Calculated properties

- rhombohedral InSb$_2$Se in R3m, nanosheet, 3 ML: HSEsol calculated band gap 0.00 eV
- triclinic HfTiPt$_2$Se$_6$Te$_2$ in P1: PBEsol+DMFT calculated band gap 0.00 eV
- In3GaP4 in I-42m, (100) surface, 5.8 Å film: DFT-HSE06 calculated band gap 1.54 eV; vs lab value: In0.75Ga0.25P (P63mc): band gap 1.6 eV (nanostructure, 10 K, photoluminescence assigned to band-to-band emission)
- tetragonal Mg$_8$Bi in I4/mmm: HSEsol+SOC calculated band gap 0.00 eV
- (1 1 0) tetragonal In$_2$SbSe surface in P4/mmm, thickness t = 14.8 Å: DFT-HSE06 calculated band gap 0.00 eV
- (1 1 0) tetragonal La$_5$Ag$_3$ surface in P4/mmm, thickness t = 13.3 Å: HSEsol calculated band gap 0.00 eV
- MoSi$_2$ (molybdenum disilicide), (101) surface slab, roughly 12 Å in thickness, outermost Si sites occupied by Al: DFT-HSE06 calculated band gap 0.00 eV
- MgCuO2 in P4/mmm: DFT-PBEsol calculated band gap 0.00 eV
- triclinic AgGaP$_2$Se$_5$S in P1: HSE06+D3 calculated band gap 1.63 eV
- orthorhombic V$_3$Mo$_2$Ru in Cmmm: DFT-HSE06 calculated band gap 0.00 eV
- (0 0 1) monoclinic MnAu$_2$Ag$_6$ surface in C2/m, thickness t = 12.1 Å: EV93 calculated band gap 0.00 eV
- (0 1 0) orthorhombic Ca$_2$Ni surface in Pnma, thickness t = 3.9 Å: HSE12s calculated band gap 0.00 eV